DFT results

According to LDA, a sheet of CuSbBr4 has an electron band mass of 0.33 m0.
At the PBEsol level, WC-type tantalum nitride shows a ΔE_f of -1.33 eV per atom. When TaN (phase not stated) is measured, the formation enthalpy is -250.8 kJ/mol, or -1.2998 eV/atom (298.15 K).
According to PET-MAD-S 1.6+D3(BJ) (machine-learned potential), rhombohedral Ga4Al3As7 (gallium aluminum arsenide) in R3m, rhombohedral (R3m ordering, 29% unlike pairs) has a V/N of 22.5 Å^3/atom.
At the PBEsol level, orthorhombic AgCuS (silver copper sulfide) in Cmcm, orthorhombic (pressure: 20 GPa) shows a V/N of 13.1 Å^3/atom. In the lab, AgCuS (Cmcm) at ambient pressure shows a volume of 18.00 Å³/atom (diffraction).
At the PBEsol level, orthorhombic Ta2O5 (tantalum pentoxide) in Cmmm, orthorhombic (uniaxially strained by +3% along [100]) (remark: without LO-TO splitting) shows a top zone-centre optical mode of 841 cm^-1.
According to PET-OMat-S (machine-learned potential), monoclinic K2Sn2Se5 (potassium tin selenide) in C2/c, monoclinic (+2% biaxial strain parallel to (010), zero out-of-plane strain) has a ΔE vs. the undeformed cell of 4.152 meV per atom and a mean biaxial stress (tension positive) of 0.992 GPa.
At the PBE level, tetragonal PbLaAlO4 (lead lanthanum aluminum oxide) in I4mm, tetragonal shows a V/N of 13.3 Å^3/atom.
According to PBEsol, a free-standing 2D crystal of MoO2 (molybdenum dioxide) (biaxially strained in plane by +2%) has a ⟨d_NN⟩ of 2.039 angstrom, a vertical distance between the top and bottom atoms of 2.406 angstrom, a shortest O–X distance (X in the first shell) of 2.039 angstrom and a longest O bond length in the first coordination shell of 2.039 angstrom.
At the GFN1-xTB (tight binding) level, 27R-silicon carbide (uniaxially strained by -0.8% along [1-100]) (remark: doubtful) shows an electron band mass of 0.57 m0. As measured, unstrained SiC (phase not stated) has an electron mass of 0.6 m_e.
At the PBE level, monoclinic Y2Sc3AlN6 (yttrium scandium aluminum nitride) in Cm, monoclinic shows an electron band mass of 0.24 m0.
At the r²SCAN+D3(BJ) level, tetragonal NbOCl3 (niobium oxytrichloride) in P-42_1m, tetragonal (uniaxially strained by +2.4% along [100]) shows a lattice parameter c of 3.878 angstrom, a volumetric mass density of 3.088 g/cm^3, a ⟨d_NN⟩ of 2.135 angstrom, a shortest Nb–X distance (X in the first shell) of 1.783 angstrom, a longest Nb bond length in the first coordination shell of 1.783 angstrom and a ⟨ε_⊥⟩ of -0.618 %. Experimentally, unstrained NbOCl3 (P-421m) has a = 10.896, c = 3.948 Å (X-ray diffraction). Experimentally, unstrained NbOCl3 (P42/mnm) has a density of 3.05 g/cm³.
According to MACE-MPA-0 (machine-learned potential), rhombohedral ScAl2GaO6 (scandium aluminum gallium oxide) in R3, rhombohedral has a ΔE_f of -2.97 eV per atom.
According to rSCAN, alpha-beryllium oxide has a calculated E_g of 8.48 eV. Experimentally, it has a band gap of 10.6 eV (wurtzite).
According to PBEsol, hcp cobalt has a V/N of 10.3 Å^3/atom. When Co (P63/mmc) is measured, the volume is 11.08 Å³/atom (diffraction).
According to LAK, monoclinic PdPt3GeSi3 in Pm, monoclinic has an average DOS within approximately ±0.2 eV of the Fermi level of 0.239 states/eV per atom.
According to PBEsol, tetragonal TaNbC2 (tantalum niobium carbide) in P4/mmm, tetragonal ((110)-plane biaxial strain: -1%) has a calculated E_g of 0.00 eV.